{"compound": "Sc2BiAlO6", "space_group": "R3", "system": "at the lattice parameters of Sc2InAlO6", "method": "DFT (r2SCAN)", "orientationally averaged effective hole mass (harmonic average) [m_0]": 1.752}
{"compound": "TlBPAs", "space_group": "R3m", "method": "DFT (PBE)", "DOS at E_F [states/eV per atom]": 0.145}
{"compound": "α-quartz silica", "space_group": "P3121", "method": "non-SCC DFTB (tight binding)", "relative energy vs. the P6222 polymorph [meV atom⁻¹]": -3.51}
{"compound": "Na3AsSe4", "space_group": "P-421c", "system": "+0.75% biaxial strain in the (001) plane", "method": "DFT (PBEsol)", "m_e* [m_0]": 0.44}
{"compound": "ordered K2Zn0.5Hg0.5Cl4", "space_group": "Pm", "method": "HSE06@PBE", "calculated min. direct gap [eV]": 4.459}
{"compound": "stannite-type CZTS", "method": "hybrid DFT (HSE06)", "calculated min. direct gap [eV]": 1.012}
{"compound": "AuHgH3", "space_group": "Pm-3m", "method": "PET-MAD-S 1.6 (machine-learned potential)", "formation enthalpy [eV/atom]": 0.9}
{"compound": "ordered In0.25Al0.5Ga0.25As0.75Sb0.25", "space_group": "P1", "method": "DFT (PBEsol)", "orientationally averaged effective hole mass (harmonic average) [m_0]": 0.104}
{"compound": "ordered In0.5Al0.5N", "space_group": "P3m1", "method": "SevenNet-0 (machine-learned potential)", "formation enthalpy [eV/atom]": -0.6}
{"compound": "brownmillerite-type Sr2In2O5", "system": "+1.6% [100] uniaxial strain", "method": "DFT (PBEsol)", "remark": "doubtful", "orientationally averaged effective hole mass (harmonic average) [m_0]": 0.732}
{"compound": "Ru2FeSi", "space_group": "Fm-3m", "method": "DFT (r2SCAN)", "net magnetization [μ_B/atom]": 1.0}
{"compound": "SrPbRu2O6", "space_group": "Imm2", "method": "DFT (r2SCAN)", "remark": "doubtful: it includes the strain energy of another functional's geometry", "formation enthalpy [eV/atom]": -1.6}
{"compound": "NbW2ReS8", "space_group": "Pmm2", "system": "+0.8% [001] uniaxial strain", "method": "rev-vdW-DF2", "volume per atom [Å3/atom]": 18}
{"compound": "GaAlNP", "space_group": "R3m", "method": "DFT (r2SCAN)", "min. optical phonon freq. at Γ (imag. as negative) [1/cm]": 99.98}
{"compound": "ZrVC2", "space_group": "R-3m", "method": "PET-OMAD-S (machine-learned potential)", "formation enthalpy [eV/atom]": -0.7}
{"compound": "Co2NF", "space_group": "P-4m2", "method": "DFT (PBEsol)", "formation enthalpy [eV/atom]": -0.5}
{"compound": "Mg2TiGeO6", "space_group": "R3", "system": "+1.5% equibiaxial strain in (0001)", "method": "DFT (PBE)", "calculated min. direct gap [eV]": 3.232}
{"compound": "IrAuAg2", "space_group": "Pmm2", "method": "PET-OMat-S (machine-learned potential)", "volume per atom [Å3/atom]": 17}
{"compound": "VSeTe", "system": "isolated sheet, at the lattice parameters of MoSeTe", "method": "DFT (PBEsol)", "remark": "doubtful: the smearing may have much effect on the result", "net magnetization [μ_B/atom]": 0.3}
{"compound": "ordered SrZr0.5Ti0.5O3", "space_group": "Pmm2", "method": "WC", "remark": "doubtful: it includes the strain energy of another functional's geometry", "formation enthalpy [eV/atom]": -3.4}
{"compound": "YInN2", "space_group": "R-3m", "system": "at 4.5 GPa", "method": "HSE06@PBE", "calculated bandgap energy [eV]": 3.0}
{"compound": "TaOTe", "space_group": "Pmn21", "method": "DFT (PBEsol)", "average DOS within approximately ±0.2 eV of the Fermi level [states/eV per atom]": 0.602}
{"compound": "CaCd2As2", "space_group": "P-3m1", "system": "-1.5% equibiaxial strain in (0001)", "method": "DFT (PBE)", "volume per atom [Å3/atom]": 24, "lab value": "unstrained CaCd2As2 (P-3m1): volume = 23.99 Å³/atom (diffraction)"}
{"compound": "TaSi", "space_group": "Fm-3m", "method": "DFT (PBEsol)", "remark": "without LO-TO splitting", "highest optical phonon frequency at Γ [1/cm]": 371}
{"compound": "manganese tungstate (MnWO4)", "space_group": "P2/c", "system": "+4.5% biaxial strain parallel to (100), zero out-of-plane strain", "method": "DFT (PBE)", "largest on-site spin moment [Bohr magnetons]": 4.534, "lab value": "unstrained MnWO4 (wolframite, monoclinic P2/c): ordered moment = 4.5 μB (for Mn, 9 K, neutron diffraction)"}
{"compound": "GaAl2N3", "space_group": "Pm", "method": "DFT (PBE)", "volume per atom [Å3/atom]": 11}
{"compound": "hexagonal zinc sulfide", "system": "+2.25% [0001] uniaxial strain", "method": "DFT (r2SCAN)", "energy difference ΔE with respect to the unstrained lattice [meV atom⁻¹]": 3.773, "σ_uniaxial (tensile > 0) [GPa]": 2.994}
{"compound": "cadmium tin arsenide (CdSnAs2)", "space_group": "P-4m2", "method": "revTPSS", "volume per atom [Å3/atom]": 28}
{"compound": "La2FeAlO6", "space_group": "P4/mmm", "method": "DFT (PBEsol)", "remark": "doubtful", "largest on-site spin moment [Bohr magnetons]": 2.201}
{"compound": "In2AlAs3", "space_group": "I-4m2", "system": "-3.6% equibiaxial strain in (110)", "method": "PET-OMat-S (machine-learned potential)", "min. optical phonon freq. at Γ (imag. as negative) [1/cm]": 46.93}
{"compound": "silver (Ag)", "method": "DFT (PBEsol)", "remark": "doubtful", "single-crystal elastic constant C11 [GPa]": 143.8, "Poisson's ratio (Voigt–Reuss–Hill average)": 0.367, "isotropic aggregate V_P [km/s]": 3.922, "lab value": "C11 = 122 GPa (cubic, 298 K), Poisson's ratio = 0.367 (fcc), longitudinal speed of sound = 3.7 km/s"}
{"compound": "1T-SnSSe", "system": "+1% equibiaxial strain in (0001)", "method": "PET-OMAD-S+D3(BJ) (machine-learned potential)", "energy difference ΔE with respect to the unstrained lattice [meV atom⁻¹]": 1.461, "direction-averaged in-plane stress σ_ip (positive for tension) [GPa]": 1.059}